According to r2SCAN meta-GGA, tetragonal Al2Se5 (space group #87) has a calculated band gap of 1.91 eV.
At the DFT (PBEsol) level, orthorhombic NbYO4 (space group #65) shows a calculated band gap of 2.30 eV. Experimentally, NbYO4 (C2/c) has a band gap of 4.4 eV (transmittance).
At the N12-SX level, trigonal ZnSr2As2 (space group #156) shows a calculated band gap of 0.29 eV.
According to HSE06 hybrid DFT, tetragonal AgNi3Co2 (space group #123) ((001) biaxial strain, ε = -1.5%) has a calculated band gap of 0.00 eV.